Simulation summary

Within DFT-PBEsol, C15 NbCr2 in Fd-3m (remark: doubtful) is found to have a density of electronic states g(E) within roughly 0.4 eV on either side of the Fermi level of 1.013 states/eV per atom.

Within PBE+D3, the O_i^0 defect in Si2CGe in R3m, No. 160 (cell size N_atoms = 28) is found to have a density of electronic states g(E) within roughly 0.4 eV on either side of the Fermi level of 0.100 states/eV per atom.

A (010) slab of Mg3Cu5 intermetallic in Amm2, No. 38 (t_film = 6.0 Å) was studied in PET-MAD-S 1.6 (machine-learned potential), where its surface energy per unit area equals 1.43 J/m².

Within hybrid DFT (HSE06), a two-dimensional (2D) nanosheet of tungsten telluride (WTe2) is found to have an ionization potential (IP) of 5.03 eV.

TiW2 intermetallic in Fmmm, No. 69 was studied in DFT-PBE, where its cell volume per atom equals 16.1 Å3/atom.

The (001) surface of eta-AuSn4 in Ccce (13.0 Å film) was studied in DFT-PBEsol, where its surface energy per unit area equals 0.61 J/m².

Within DFT-PBE, MgCdHgZnTe4 in I-4, No. 82 is found to have a ΔE_mix vs. I-4 MgCd2ZnTe4 and I-4 MgHg2ZnTe4 of 0.167 meV/atom.

The Te_Cd^0 defect (next to 2 Se and 2 Te) in Cd3SeTe2 in C2, No. 5 (24-site supercell, all Δμ = 0 relative to the elemental phases) was studied in DFT-PBEsol, where its defect formation energy equals 1.72 eV.

A (11-20) slab of tantalum niobium carbide (TaNbC2) in R-3m, No. 166 (t_film = 7.9 Å) was studied in PET-OMat-S (machine-learned potential), where its surface energy per unit area equals 2.84 J/m².

Within DFT-PBEsol, ZrV intermetallic in Pm-3m, No. 221 (remark: doubtful: it includes the strain energy of another functional's geometry) is found to have a mixing enthalpy (reference states: V and Zr, both in space group Im-3m) of 177.1 meV/atom.

Within DFT-PBEsol, the wurtzite InAs(10-10) surface (t_film = 18.7 Å) is found to have an average nearest-neighbor distance of 2.615 Å, a z_max − z_min of the slab's atomic positions of 16.70 Å and a minimum atomic pair distance r_min of 2.550 Å.

Within DFT-PBE, the anatase HfO2(110) surface (t_film = 5.7 Å) is found to have a surface energy per unit area of 1.50 J/m².

Within DFT-PBE, a neutral Si-on-Ru antisite in SrHfRu2Si2 in P4mm (24-atom cell, from the pure elements) is found to have a defect formation energy of 1.39 eV.

Within DFT-PBE, a (101) slab of PdPt intermetallic (around 11 Å thick, {111} surface in the parent cubic setting) is found to have a cell length a of 2.793 Å, a b-axis lattice constant of 4.833 Å, an average nearest-neighbor distance of 2.767 Å and an out-of-plane distance between the outermost atoms of 9.203 Å.

Zn substituting for Ga in GaIn2P2As in P3m1 (1 in 4) was studied in DFT (LDA), where its calculated max. energy gap near EF equals 0.456 eV and its calculated E_gap (HOMO-LUMO) equals 0.000 eV.

A (110) slab of PbBi intermetallic in P4/mmm, No. 123 (t_film = 7.5 Å) was studied in DFT-PBE, where its surface energy per unit area equals 0.35 J/m².

Within DFT-PBE, a sheet of WMoTe4 in Pmma (1 layer) is found to have an ionization potential (IP) of 4.77 eV.

Within PBE+D3(BJ), a neutral Se vacancy in VSe2 in P-3m1 (24-atom cell) is found to have a density of electronic states g(E) within roughly 0.4 eV on either side of the Fermi level of 0.659 states/eV per atom, a spin polarization near EF of 2.19 %, a net spin magnetic moment per cell of 2.117 μB and a maximum atom-resolved spin moment of 0.525 μB.

Within SevenNet-l3i5 (machine-learned potential), the v_Al^0 defect in A15 V3Al (32-atom supercell, V-rich conditions) is found to have a defect formation energy of 2.21 eV.

Experimentally, CsPbBr3 (Pm-3m) has a volume of 40.45 Å³/atom (diffraction). cubic CsPbBr3 in Pm-3m, No. 221 was studied in MACE-MPA-0+D3(BJ) (machine-learned potential), where its cell volume per atom equals 41.9 Å3/atom.

Within DFT (r2SCAN), YScAl2N4 in P1 is found to have a hole effective mass (harmonic mean over directions) of 0.502 m_0.

Within PBE+D3(BJ), a two-dimensional (2D) nanosheet of TiSSe in P-3m1, No. 164 (3 ML) is found to have an average nearest-neighbor distance of 2.469 Å, an out-of-plane distance between the outermost atoms of 15.32 Å and an average spacing between adjacent layers of 6.098 Å.

In2Al3As3P2 in Imm2, No. 44 was studied in DFT-PBEsol, where its formation enthalpy equals -0.36 eV/atom.

The (100) surface of CdZn2S3 in I-4m2 (5.9 Å film) was studied in HSE06@PBE, where its conduction band minimum below the vacuum level equals 3.63 eV.